Relaxed structures from a DFT study of interstitial Cu in Nb2O5 (C2/c)

They can include metastable forms and reference structures, such as a clean host or a free molecule. Learned potentials proposed many of the starting structures, and made any amorphous part.

A periodic cell (CuNb20O50, charge +2, net moment 1 μB), relaxed in DD-RSH-CAM with forces of up to 0.16 eV/Å left:
71
Lattice="6.3972 -7.3394 0.0298 -7.8231 -2.4465 5.3619 -4.9713 -7.3394 -5.4214" pbc="T T T"
Nb -0.769 -13.497 -4.077
Nb -3.529 -11.018 -4.078
O -5.331 -6.737 -4.071
Nb -3.507 -6.278 -3.991
O -1.752 -14.996 -3.389
O -1.726 -10.097 -3.421
O 2.126 -11.887 -2.861
O -4.205 -9.508 -2.846
O -0.771 -12.461 -2.64
O -7.176 -10.043 -2.644
O -0.767 -7.583 -2.641
O -3.255 -11.912 -2.062
O -3.267 -6.975 -2.069
O 3.155 -9.444 -1.976
Nb -4.169 -13.437 -1.401
Nb -1.446 -10.973 -1.382
Nb -7.85 -8.565 -1.419
Nb -4.255 -8.533 -1.371
O -6.061 -7.943 -1.395
Nb -1.433 -6.044 -1.403
Nb 2.158 -10.934 -1.297
O 0.357 -10.362 -1.343
Nb 2.15 -6.086 -1.302
O 0.36 -5.464 -1.348
O -6.065 -12.897 -1.227
O -8.842 -11.909 -0.76
O -2.508 -14.367 -0.713
O -2.462 -9.456 -0.723
O 3.948 -7.008 -0.673
O -2.45 -4.554 -0.717
O -4.947 -10.022 -0.155
O -4.931 -5.147 -0.168
O 1.468 -7.593 -0.102
O 1.473 -2.712 -0.131
O -4.993 -14.875 -0.004
O -7.9 -14.402 0.038
O -1.516 -11.98 0.065
O -7.871 -9.554 0.054
O -1.481 -7.073 0.051
O -1.465 -2.178 0.113
O -10.356 -10.133 0.609
O -3.97 -7.652 0.628
O -3.962 -2.773 0.637
O -3.995 -12.523 0.69
O 2.435 -5.219 0.676
Cu -6.133 -13.495 0.78
O -6.716 -11.737 1.33
Nb -8.538 -11.044 1.283
O -0.362 -9.195 1.314
Nb -2.133 -8.538 1.263
O -6.788 -6.74 1.274
Nb -8.59 -6.134 1.297
Nb -4.99 -6.145 1.287
Nb -2.152 -3.696 1.308
Nb -4.861 -10.89 1.37
Nb 1.437 -8.601 1.355
O -0.36 -4.296 1.352
O -3.17 -10.08 1.986
O -9.573 -7.666 1.982
O -3.158 -5.22 1.989
O -5.649 -4.648 2.528
O -5.684 -9.52 2.568
O 0.724 -7.086 2.575
O -2.173 -7.568 2.737
O -8.596 -5.132 2.752
O -4.671 -7.021 3.333
O -4.68 -2.125 3.337
Nb -2.953 -6.084 3.915
Nb -2.861 -10.981 4.039
O -1.067 -10.376 4.034
Nb -5.672 -3.655 3.987

A periodic cell (CuNb20O50, charge +1), relaxed in DD-RSH-CAM with forces of up to 0.13 eV/Å left:
71
Lattice="6.3972 -7.3394 0.0298 -7.8231 -2.4465 5.3619 -4.9713 -7.3394 -5.4214" pbc="T T T"
Nb -0.753 -13.455 -4.069
Nb -3.591 -11.009 -4.051
Nb -3.554 -6.109 -4.065
O 1.036 -14.056 -4.041
O -1.768 -14.984 -3.387
O -1.778 -10.09 -3.392
O 2.155 -11.946 -2.808
O -4.261 -9.52 -2.817
O -7.193 -10.009 -2.675
O -0.795 -7.542 -2.666
O -0.804 -12.461 -2.606
O -3.284 -11.89 -2.043
O 3.122 -9.433 -2.015
O -3.275 -6.998 -2.043
Nb -7.905 -8.477 -1.492
Nb -4.279 -13.41 -1.384
O -6.08 -12.804 -1.383
Nb -1.488 -10.955 -1.382
O 0.312 -10.357 -1.364
Nb -4.267 -8.509 -1.362
O -6.092 -7.925 -1.377
Nb -1.497 -6.071 -1.382
O 0.326 -5.471 -1.364
Nb 2.12 -10.947 -1.348
Nb 2.13 -6.022 -1.253
O -2.475 -14.33 -0.722
O -8.89 -11.895 -0.73
O -2.501 -9.435 -0.706
O -2.486 -4.548 -0.718
O 3.922 -6.981 -0.648
O -4.96 -5.119 -0.151
O -4.954 -14.916 -0.144
O -4.975 -9.987 -0.078
O 1.432 -7.571 -0.091
O 1.428 -2.681 -0.091
O -7.943 -9.542 -0.014
O -7.906 -14.392 0.074
O -1.526 -11.935 0.091
O -1.522 -7.061 0.076
O -1.515 -2.163 0.082
O -10.395 -10.093 0.621
O -4.002 -2.75 0.641
O -3.996 -12.534 0.656
O -4.003 -7.626 0.66
O 2.399 -5.2 0.68
O -6.797 -11.601 1.311
Nb -8.627 -11.055 1.266
O -0.418 -9.173 1.322
Cu -6.78 -8.621 1.266
Nb -2.218 -8.566 1.317
O -6.789 -6.654 1.322
Nb -8.628 -6.071 1.287
Nb -4.934 -6.052 1.339
O -0.405 -4.287 1.325
Nb -2.198 -3.656 1.286
Nb -4.983 -11.04 1.361
Nb 1.378 -8.584 1.354
O -9.587 -7.626 1.948
O -3.196 -10.085 2.008
O -3.209 -5.187 1.991
O -5.657 -9.527 2.62
O 0.711 -7.068 2.582
O -5.679 -4.601 2.57
O -2.235 -7.562 2.777
O -8.632 -5.108 2.757
O -4.715 -2.098 3.331
O -4.709 -6.994 3.376
Nb -2.908 -10.933 4.021
O -1.11 -10.349 4.045
Nb -2.903 -6.074 4.021
Nb -5.705 -3.608 4.036

A periodic cell (CuNb20O50, net moment 1 μB), relaxed in DD-RSH-CAM with forces of up to 0.19 eV/Å left:
71
Lattice="6.3972 -7.3394 0.0298 -7.8231 -2.4465 5.3619 -4.9713 -7.3394 -5.4214" pbc="T T T"
Nb -0.754 -13.459 -4.071
Nb -3.551 -6.113 -4.052
O 1.032 -14.054 -4.047
Nb -3.584 -11.002 -4.042
O -1.782 -14.988 -3.392
O -1.793 -10.098 -3.384
O 2.15 -11.945 -2.807
O -4.264 -9.53 -2.818
O -7.198 -10.012 -2.684
O -0.795 -7.536 -2.664
O -0.798 -12.462 -2.608
O -3.27 -6.997 -2.05
O -3.286 -11.899 -2.043
O 3.138 -9.427 -2.012
Nb -7.901 -8.479 -1.498
Nb -4.279 -13.415 -1.37
O -6.082 -12.803 -1.381
Nb -1.488 -10.952 -1.394
O 0.318 -10.359 -1.357
O -6.1 -7.927 -1.379
Nb -1.504 -6.079 -1.396
O 0.329 -5.474 -1.367
Nb 2.122 -10.945 -1.344
Nb -4.27 -8.523 -1.35
Nb 2.127 -6.016 -1.248
O -2.474 -14.326 -0.717
O -8.895 -11.899 -0.738
O -2.489 -9.433 -0.698
O 3.923 -6.985 -0.651
O -2.495 -4.54 -0.711
O -4.954 -14.917 -0.136
O -4.976 -9.985 -0.077
O 1.428 -7.569 -0.089
O -4.963 -5.118 -0.148
O 1.427 -2.683 -0.093
O -7.941 -9.54 -0.01
O -7.903 -14.394 0.072
O -1.523 -11.936 0.085
O -1.522 -7.06 0.076
O -1.511 -2.162 0.08
O -3.989 -12.541 0.646
O -10.407 -10.096 0.613
O -4.004 -2.745 0.643
O -4.003 -7.621 0.665
O 2.413 -5.2 0.679
O -6.798 -11.597 1.31
Nb -8.625 -11.051 1.257
O -0.414 -9.175 1.329
Cu -6.778 -8.619 1.268
Nb -2.217 -8.561 1.309
O -6.787 -6.656 1.317
Nb -8.632 -6.063 1.273
Nb -4.938 -6.052 1.342
O -0.407 -4.286 1.33
Nb -2.195 -3.664 1.276
Nb -4.985 -11.04 1.373
Nb 1.378 -8.581 1.359
O -9.59 -7.619 1.948
O -3.182 -10.078 2.011
O -3.207 -5.189 1.993
O -5.655 -9.522 2.623
O 0.709 -7.071 2.587
O -5.681 -4.601 2.571
O -2.233 -7.56 2.776
O -8.627 -5.104 2.753
O -4.724 -2.102 3.331
O -4.71 -6.987 3.371
Nb -2.907 -10.934 4.013
O -1.109 -10.346 4.042
Nb -2.902 -6.076 4.018
Nb -5.706 -3.61 4.043

A periodic cell (CuNb20O50, charge +5, net moment 4 μB), relaxed in HSE06 with forces of up to 0.11 eV/Å left:
71
Lattice="6.3972 -7.3394 0.0298 -7.8231 -2.4465 5.3619 -4.9713 -7.3394 -5.4214" pbc="T T T"
Nb -0.777 -13.481 -4.059
Nb -3.524 -10.965 -4.11
O -5.289 -6.748 -4.146
Nb -3.511 -6.418 -3.804
O -1.722 -14.986 -3.391
O -1.727 -10.088 -3.414
O 2.083 -11.85 -2.96
O -4.217 -9.475 -2.886
O -0.75 -12.46 -2.605
O -7.135 -10.081 -2.62
O -0.769 -7.566 -2.614
O -3.215 -11.836 -2.129
O 3.141 -9.424 -1.983
O -3.289 -6.977 -2.002
Nb -3.949 -13.406 -1.478
Nb -1.409 -10.934 -1.364
Nb -7.769 -8.621 -1.446
O -6.031 -7.898 -1.37
Nb -1.399 -6.031 -1.377
Nb 2.166 -10.933 -1.338
O 0.372 -10.313 -1.306
Nb -4.274 -8.643 -1.308
O 0.356 -5.381 -1.314
O -6.027 -12.882 -1.237
Nb 2.06 -6.209 -1.204
O -8.868 -11.885 -0.756
O -2.495 -14.381 -0.718
O -2.449 -9.431 -0.711
O 3.963 -6.97 -0.685
O -2.47 -4.548 -0.721
O -4.972 -5.176 -0.253
O -4.973 -10.112 -0.197
O 1.446 -2.69 -0.187
O -4.995 -14.878 -0.097
O 1.438 -7.617 -0.104
O -7.703 -14.268 0.103
O -1.639 -11.993 0.074
O -7.85 -9.558 0.065
O -1.451 -7.045 0.106
O -1.456 -2.179 0.137
O -10.373 -10.14 0.607
O 2.513 -5.186 0.641
O -3.969 -2.802 0.642
Cu -6.036 -13.455 0.681
O -4.18 -12.643 0.664
O -3.963 -7.669 0.668
Nb -5.021 -6.137 1.223
O -6.716 -11.771 1.33
Nb -8.521 -11.04 1.296
O -0.36 -9.244 1.334
Nb -2.117 -8.481 1.305
O -6.805 -6.792 1.284
Nb -8.564 -6.157 1.321
Nb -2.111 -3.727 1.29
Nb 1.426 -8.699 1.403
O -0.34 -4.338 1.36
Nb -4.874 -10.83 1.45
O -3.171 -10.086 1.98
O -9.632 -7.685 1.964
O -3.163 -5.248 2.002
O -5.756 -9.506 2.532
O 0.727 -7.047 2.524
O -5.655 -4.634 2.485
O -2.119 -7.539 2.819
O -8.612 -5.133 2.764
O -4.673 -2.093 3.309
O -4.745 -7.026 3.362
Nb -3.218 -6.134 3.875
O -1.071 -10.303 4.017
Nb -5.703 -3.634 3.956
Nb -2.844 -10.959 4.062

A periodic cell (CuNb20O50, charge +4, net moment 3 μB), relaxed in HSE06 with forces of up to 0.12 eV/Å left:
71
Lattice="6.3972 -7.3394 0.0298 -7.8231 -2.4465 5.3619 -4.9713 -7.3394 -5.4214" pbc="T T T"
Nb -0.781 -13.476 -4.052
Nb -3.531 -10.974 -4.099
O -5.288 -6.757 -4.133
Nb -3.508 -6.43 -3.794
O -1.738 -14.986 -3.396
O -1.726 -10.094 -3.407
O 2.09 -11.863 -2.943
O -4.223 -9.465 -2.88
O -0.755 -12.484 -2.582
O -7.16 -10.044 -2.621
O -0.765 -7.568 -2.618
O -3.238 -11.848 -2.111
O 3.135 -9.427 -1.975
O -3.292 -6.977 -1.988
Nb -4.132 -13.371 -1.51
Nb -1.43 -10.948 -1.364
Nb -7.851 -8.568 -1.425
O -6.073 -7.899 -1.379
Nb -1.378 -6.02 -1.373
Nb 2.166 -10.941 -1.324
O 0.364 -10.342 -1.308
Nb -4.314 -8.621 -1.309
Nb 2.145 -6.111 -1.268
O 0.384 -5.384 -1.317
O -6.049 -12.883 -1.23
O -8.844 -11.89 -0.765
O -2.59 -14.363 -0.712
O -2.465 -9.443 -0.721
O 3.976 -6.974 -0.688
O -2.454 -4.546 -0.733
O -4.988 -10.088 -0.184
O -4.945 -5.18 -0.212
O 1.458 -2.7 -0.178
O -4.998 -14.924 -0.085
O 1.477 -7.59 -0.129
O -7.726 -14.297 0.147
O -1.629 -11.993 0.084
O -7.881 -9.54 0.068
O -1.445 -7.049 0.093
O -1.439 -2.172 0.127
O -10.376 -10.16 0.618
O -3.951 -2.792 0.634
Cu -6.031 -13.47 0.684
O -4.191 -12.632 0.686
O -3.969 -7.678 0.655
O 2.513 -5.19 0.665
O -6.723 -11.78 1.342
Nb -8.523 -11.048 1.299
O -0.35 -9.248 1.299
Nb 1.435 -8.64 1.341
Nb -2.107 -8.519 1.271
O -6.798 -6.789 1.285
Nb -8.569 -6.17 1.294
Nb -4.992 -6.148 1.265
Nb -2.129 -3.693 1.312
Nb -4.875 -10.854 1.436
O -0.343 -4.324 1.371
O -3.171 -10.115 1.963
O -9.627 -7.7 1.963
O -3.143 -5.233 1.99
O -5.741 -9.499 2.535
O 0.708 -7.05 2.491
O -5.652 -4.644 2.493
O -8.625 -5.152 2.746
O -2.149 -7.598 2.782
O -4.682 -2.093 3.312
O -4.641 -7.015 3.382
Nb -3.002 -6.076 3.907
Nb -2.84 -10.967 4.046
O -1.061 -10.327 4.006
Nb -5.681 -3.64 3.958

A periodic cell (CuNb20O50, charge +2, net moment 1 μB), relaxed in HSE06:
71
Lattice="6.3972 -7.3394 0.0298 -7.8231 -2.4465 5.3619 -4.9713 -7.3394 -5.4214" pbc="T T T"
Nb -0.72 -13.489 -4.073
Nb -3.543 -11.054 -4.072
O -5.332 -6.785 -4.062
Nb -3.534 -6.133 -4.088
O -1.737 -15.017 -3.409
O -1.756 -10.118 -3.393
O -4.26 -9.524 -2.863
O 2.176 -11.947 -2.839
O -7.129 -10.024 -2.659
O -0.763 -12.501 -2.589
O -0.759 -7.577 -2.618
O -3.25 -7.003 -2.057
O -3.251 -11.9 -2.047
O 3.131 -9.41 -2.031
Nb -7.926 -8.526 -1.496
Nb -4.252 -13.433 -1.414
O -6.036 -12.778 -1.384
Nb -1.447 -11.003 -1.38
O 0.338 -10.351 -1.366
Nb -4.171 -8.533 -1.407
Nb -1.438 -6.072 -1.374
Nb 2.139 -10.974 -1.35
Nb 2.153 -6.031 -1.302
O 0.36 -5.426 -1.345
O -6.064 -7.965 -1.232
O -2.447 -14.343 -0.732
O -8.853 -11.897 -0.738
O -2.505 -9.465 -0.716
O 3.945 -6.988 -0.69
O -2.463 -4.552 -0.729
O -4.94 -14.951 -0.184
O 1.453 -7.603 -0.165
O -4.961 -5.143 -0.177
O 1.447 -2.711 -0.122
O -5.011 -9.986 -0.033
O -7.912 -9.518 0.044
O -7.846 -14.403 0.106
O -1.459 -11.99 0.106
O -1.489 -7.079 0.086
O -1.464 -2.17 0.076
O -3.96 -12.583 0.645
O -10.365 -10.127 0.624
O -3.967 -2.772 0.633
O -3.967 -7.63 0.686
O 2.438 -5.231 0.674
Cu -6.128 -8.605 0.765
O -6.76 -11.667 1.318
Nb -8.592 -11.06 1.294
O -0.387 -9.228 1.301
Nb -2.182 -8.587 1.335
Nb 1.402 -8.599 1.306
O -6.718 -6.862 1.338
Nb -8.537 -6.154 1.291
O -0.364 -4.346 1.318
Nb -2.129 -3.651 1.274
Nb -4.944 -11.171 1.398
Nb -4.861 -6.009 1.361
O -9.552 -7.661 1.935
O -3.181 -10.119 2.004
O -3.168 -5.197 1.985
O -5.71 -9.44 2.483
O 0.733 -7.084 2.533
O -5.702 -4.623 2.546
O -8.582 -5.141 2.744
O -2.178 -7.587 2.804
O -4.676 -2.119 3.331
O -4.662 -6.99 3.388
Nb -2.855 -10.929 3.999
O -1.067 -10.317 4.043
Nb -2.853 -6.082 4.047
Nb -5.68 -3.636 4.048

A periodic cell (CuNb20O50, charge +5), relaxed in DD-RSH-CAM with forces of up to 0.16 eV/Å left:
71
Lattice="6.3972 -7.3394 0.0298 -7.8231 -2.4465 5.3619 -4.9713 -7.3394 -5.4214" pbc="T T T"
O 1.119 -14.007 -4.144
Nb -0.785 -13.556 -4.019
Nb -3.524 -10.932 -4.045
Nb -3.487 -6.408 -3.788
O -1.761 -15.037 -3.383
O -1.713 -10.107 -3.383
O 2.121 -11.856 -2.912
O -4.207 -9.483 -2.854
O -7.182 -10.065 -2.655
O -0.773 -12.507 -2.606
O -0.792 -7.548 -2.62
O -3.247 -11.898 -2.098
O 3.126 -9.402 -2.034
O -3.309 -6.996 -2.011
Nb -4.151 -13.442 -1.521
Nb -1.459 -10.98 -1.363
Nb -7.884 -8.608 -1.429
O -6.089 -7.97 -1.392
Nb -1.399 -6.032 -1.356
Nb 2.144 -10.95 -1.317
O 0.345 -10.396 -1.322
Nb -4.337 -8.658 -1.265
O 0.378 -5.395 -1.291
O -6.075 -12.981 -1.187
Nb 2.151 -5.991 -1.156
O -2.587 -14.405 -0.739
O -8.79 -11.955 -0.736
O -2.461 -9.484 -0.704
O 3.977 -6.986 -0.681
O -2.45 -4.546 -0.731
O -4.936 -5.168 -0.198
O -4.965 -10.097 -0.136
O 1.505 -7.562 -0.131
O 1.495 -2.7 -0.142
O -4.885 -14.885 -0.045
O -7.867 -14.406 0.107
O -1.643 -12.027 0.089
O -7.903 -9.578 0.058
O -1.471 -7.06 0.086
O -1.444 -2.136 0.093
O -3.975 -12.529 0.649
O -10.374 -10.166 0.625
O -3.965 -7.681 0.633
O -3.957 -2.775 0.589
O 2.519 -5.191 0.678
Cu -6.131 -13.458 0.767
Nb -2.067 -3.585 1.218
Nb -8.549 -11.028 1.314
O -0.354 -9.229 1.273
Nb 1.425 -8.644 1.312
Nb -2.119 -8.542 1.271
O -6.772 -6.807 1.256
Nb -8.538 -6.174 1.318
Nb -5.013 -6.168 1.25
O -6.723 -11.719 1.39
O -0.332 -4.289 1.358
Nb -5.016 -10.7 1.579
O -3.106 -5.222 1.95
O -3.184 -10.105 2.01
O -9.63 -7.684 1.961
O -5.742 -9.342 2.542
O 0.706 -7.071 2.468
O -5.611 -4.678 2.521
O -2.152 -7.626 2.777
O -8.594 -5.175 2.76
O -4.695 -2.139 3.296
O -4.613 -6.987 3.355
Nb -2.956 -5.946 3.681
Nb -2.849 -10.926 3.979
O -1.06 -10.363 3.979
Nb -5.688 -3.665 3.968

A periodic cell (CuNb20O50, charge +4, net moment 1 μB), relaxed in DD-RSH-CAM with forces of up to 0.13 eV/Å left:
71
Lattice="6.3972 -7.3394 0.0298 -7.8231 -2.4465 5.3619 -4.9713 -7.3394 -5.4214" pbc="T T T"
Nb -0.758 -13.491 -4.056
Nb -3.528 -10.999 -4.077
O -5.309 -6.735 -4.095
Nb -3.51 -6.292 -4.008
O -1.721 -14.998 -3.387
O -1.731 -10.098 -3.403
O 2.098 -11.81 -2.965
O -4.203 -9.514 -2.852
O -0.767 -7.581 -2.65
O -0.775 -12.466 -2.615
O -7.141 -10.089 -2.649
O -3.247 -11.905 -2.081
O -3.271 -6.949 -2.111
O 3.133 -9.414 -1.954
Nb -7.76 -8.655 -1.454
Nb -3.953 -13.519 -1.414
Nb -1.453 -10.962 -1.371
Nb -4.225 -8.548 -1.371
O -6.024 -7.94 -1.393
Nb -1.461 -6.044 -1.425
Nb 2.15 -10.91 -1.339
O 0.344 -10.36 -1.323
O 0.325 -5.451 -1.323
O -6.027 -12.891 -1.22
Nb 2.047 -6.196 -1.204
O -8.864 -11.919 -0.759
O -2.438 -14.397 -0.715
O -2.454 -9.438 -0.716
O 3.965 -6.969 -0.658
O -2.485 -4.555 -0.727
O -4.939 -10.017 -0.169
O -4.966 -5.155 -0.234
O -5.001 -14.841 -0.077
O 1.454 -7.626 -0.083
O 1.469 -2.7 -0.131
O -7.838 -9.594 0.04
O -1.502 -7.065 0.05
O -7.685 -14.25 0.135
O -1.64 -11.99 0.079
O -1.482 -2.185 0.124
O -10.352 -10.121 0.583
O -3.97 -7.633 0.643
O -3.977 -2.803 0.634
Cu -6.005 -13.431 0.7
O -4.199 -12.579 0.723
O 2.499 -5.193 0.653
Nb -5.001 -6.117 1.227
O -6.706 -11.752 1.313
Nb -8.53 -11.058 1.286
O -0.359 -9.197 1.341
Nb -2.116 -8.486 1.284
O -6.793 -6.741 1.301
Nb -8.557 -6.134 1.34
O -0.358 -4.317 1.336
Nb -2.134 -3.744 1.28
Nb -4.858 -10.804 1.405
Nb 1.443 -8.679 1.405
O -3.17 -10.058 1.989
O -9.583 -7.656 1.972
O -3.171 -5.242 2.012
O 0.751 -7.089 2.548
O -5.646 -4.652 2.518
O -5.733 -9.511 2.577
O -2.159 -7.532 2.782
O -8.62 -5.117 2.772
O -4.668 -2.13 3.315
O -4.737 -7.036 3.391
Nb -3.202 -6.17 3.905
O -1.072 -10.36 4.037
Nb -5.699 -3.652 3.978
Nb -2.866 -10.963 4.07
